[HSE06@PBE] InBPSb (P3m1): computed band gap Eg = 0.8 eV
[PBEsol] PdPtGeSi (Pmc2_1, #26), 1/1 superlattice (remark: doubtful: it includes the strain energy of another functional's geometry): ΔHf = -0.6 eV atom⁻¹
[PBEsol] hexagonal CdTe: directionally averaged hole effective mass (harmonic mean) = 0.144 m₀; vs experimental value: CdTe (F-43m): hole mass 0.72 m_e
[r2SCAN] MoSSe, free-standing 2D crystal, parallel bilayer, S-on-Se stacking (remark: doubtful): electron affinity (EA) = 3.7 eV
[LDA] Ga2SeS, sheet (remark: doubtful): IP = 6.2 eV
[PBE] SrCaCo2O4 (P4/mmm, #123), 2/2 superlattice: computed band gap Eg = 0.0 eV
[LDA] CdCl2, free-standing 2D crystal: electron affinity (EA) = 4.5 eV
[PBEsol] Zr2CN (P-6m2, #187), 4/4 superlattice: electronic density of states near the Fermi level (within about 0.4 eV) = 0.255 states/eV per atom
[LDA] antiperovskite Mn3GaC: magnetization M = 0.7 μB/atom; vs experimental value: saturation moment per atom 0.6622 μB (powder, in a saturating field, 4.2 K, high-field magnetisation)
[PBEsol] CeCu2SiGe (I4mm, #107): ΔHf = -0.6 eV atom⁻¹
[PBE] Al2GaP2As (Imm2, #44) (remark: doubtful): average electron effective mass = 0.34 m₀
[LDA] SnSeTe, sheet, two layers, turned 180°, Te over Sn (remark: doubtful): WF = 5.6 eV
[r2SCAN] AlGaSb2 (P3m1, #156), 4/4 superlattice: mass density = 4.838 g/cm^3, avg. NN distance rNN = 2.664 angstrom, unit-cell parameter a = 4.341 angstrom, lattice parameter c = 28.63 angstrom, average bond length from Ga to its 4 closest atoms = 2.662 angstrom, average bond length from Al to its 4 closest atoms = 2.671 angstrom
[HSEsol] InSe, sheet: electron affinity (EA) = 4.2 eV
[HSE06] GeC, free-standing 2D crystal, parallel bilayer, C-on-Ge stacking: computed band gap Eg = 2.5 eV
[PBEsol] PbSnSSe (P4/mmm, #123): ΔHf = -0.5 eV atom⁻¹
[rev-vdW-DF2] Mo2SSeTe2 (P3m1, #156): ΔHf = -0.5 eV atom⁻¹
[PBE] MnCoPt2Pd2Ni2 (Pmmm), 1 + 1 superlattice: electronic density of states near the Fermi level (within about 0.4 eV) = 1.113 states/eV per atom, spin polarisation of the electronic states near the Fermi level = -37.90 %, maximum spin magnetic moment on a single atom = 3.505 Bohr magnetons
[TPSS] GeSb2Te4, free-standing 2D crystal (remark: doubtful): electron affinity (EA) = 4.1 eV
[PBE+D3] CuAl2S4, free-standing 2D crystal, parallel-stacked bilayer with S directly above non-interfacial S (remark: doubtful): WF = 6.6 eV
[r2SCAN] Al3Au (I4/mmm, #139): ΔHf = -0.1 eV atom⁻¹
[PBE] Cd3ZnTeSSe2 (Pm), 3 + 3 superlattice (remark: doubtful: the cells may differ in a second way, such as a distortion that only some of them made, so their differences needn't come from the stated change): average electron effective mass = 0.08 m₀
[HSE06] WTe2, sheet, two layers, turned 180°, Te over W (remark: doubtful: the step to a band edge, which was taken from another method's bands, may not hold here): electron affinity (EA) = 3.5 eV
[PBE] PbBr2 (P4_2/mnm, #136): directionally averaged hole effective mass (harmonic mean) = 1.164 m₀